Calculated properties

Ge5C3 [P-43m, #215] was studied in DFT (PBE), where its bulk modulus B equals 124 GPa.
wurtzite AlN [P63mc] (+1% biaxial strain in the (0001) plane) was studied in RPBE+D3(BJ), where its directional harmonic mean hole mass ⟨1/m_h*⟩⁻¹ equals 0.662 m_0.
As measured, unstrained HfN (rock-salt, Fm-3m) has a resistivity of 33 μΩ cm (bulk, approximate). rock-salt HfN (+2% (001) biaxial strain) was studied in DFT (PBEsol), where its electrical resistivity at 300 K equals 13 μΩ·cm.
As measured, LaAl2Ge2 (P-3m1) has a = 4.297, c = 7.013 Å (diffraction). LaAl2Ge2 [P-3m1, #164] was studied in r2SCAN meta-GGA, where its length of lattice vector a equals 4.288 angstrom, its lattice parameter c equals 7.060 angstrom, its ρ_calc equals 4.994 g/cm³ and its average nearest-neighbour interatomic distance equals 2.674 angstrom.
Within r2SCAN meta-GGA, TiCu [P3m1, #156] is found to have a DOS near E_F (about ±0.2 eV) of 0.842 states/eV per atom, a mean magnitude of the group velocity on the Fermi surface of 2.078 10⁵ m/s, a second-order elastic constant C11 of 110.6 GPa, a second-order elastic constant C12 of 108.0 GPa, a second-order elastic constant C13 of 106.1 GPa and a second-order elastic constant C33 of 214.2 GPa.
As measured, SiC (6H, P63mc) has a hole mass of 1 m_e. As measured, SiC (phase not stated) has a shear modulus of 183 GPa (ceramic, pressureless sintered, density 3163 kg/m3) and a Young's modulus of 450 GPa (ceramic, 298 K). SiC [P-6m2, #187] was studied in DFT (PBEsol), where its directional harmonic mean hole mass ⟨1/m_h*⟩⁻¹ equals 0.547 m_0, its Hill shear modulus equals 157.8 GPa, its Hill-averaged Young's modulus equals 374.6 GPa, its second-order elastic constant C11 equals 475.0 GPa and its second-order elastic constant C12 equals 90.49 GPa.
Within WC, rock-salt TiN (at a pressure of 5 GPa) is found to have a DOS near E_F (about ±0.2 eV) of 0.397 states/eV per atom and a mean magnitude of the group velocity on the Fermi surface of 7.394 10⁵ m/s.
Experiment gives BP (F-43m) a smallest direct gap of 4.25 eV (film, photo- and electroreflectance). Within HSE06@PBE, wurtzite BP [P6_3mc, #186] (at a pressure of 4 GPa) is found to have a calculated E_g (direct) of 3.601 eV.
In the lab, GaN (P63mc) shows a volume of 11.52 Å³/atom (diffraction). Within DFT (PBE), α-GaN is found to have a volume of 12 Å^3/atom.
Sr4H4Br3Cl [I4mm, #107] was studied in PET-OMAD-S (machine-learned potential), where its bulk modulus B equals 37 GPa.
B32 LiAl (+3% strain along [111], no Poisson relaxation) was studied in PW91, where its DOS near E_F (about ±0.2 eV) equals 0.175 states/eV per atom, its mean magnitude of the group velocity on the Fermi surface equals 5.744 10⁵ m/s, its intraband plasma frequency ω_p (isotropic average) equals 3.027 eV, its bare c-axis plasma frequency ω_p,c equals 3.497 eV, its ⟨ρλ⟩ (orientational average) equals 35.80 10⁻¹⁶ Ω m² and its resistivity–mean free path product in the basal plane equals 44.62 10⁻¹⁶ Ω m².
Experiment gives unstrained TiNiSi (Pnma) a volume of 13.19 Å³/atom (diffraction). Within DFT-LDA, half-Heusler TiNiSi (ε_[001] = +2.4%, uniaxial) is found to have a volume of 14 Å^3/atom.
Measurements on unstrained ZnS (sphalerite, F-43m) find a transverse speed of sound of 2.56 km/s. Measurements on unstrained ZnS (zincblende, F-43m) find a Debye temperature of 300 K (300 K). sphalerite (ZnS) (-1% (001) biaxial strain) was studied in DFT (PBEsol), where its transverse sound velocity v_t of the polycrystalline aggregate equals 2.843 km s⁻¹ and its Debye temperature (elastic) equals 355.1 K.
Experiment gives NbZn2 (P63/mmc) a volume of 15.02 Å³/atom (diffraction). Within r2SCAN meta-GGA, NbZn2 [Fd-3m, #227] is found to have a volume of 15 Å^3/atom.
Measurements on LiZn (Fd-3m) find a = 6.209 Å. Within DFT (PBEsol), NaTl-type LiZn [Fd-3m, #227] is found to have a length of lattice vector a of 6.056 angstrom, a ρ_calc of 4.326 g/cm³ and an average nearest-neighbour interatomic distance of 2.622 angstrom.
Experiment gives C (Fd-3m) an electron mass of 0.386 m_e (diamond, single crystal, conductivity, time-resolved cyclotron resonance). C [Fd-3m, #227] was studied in DFT (PBEsol), where its electron effective mass m* equals 0.40 m_0.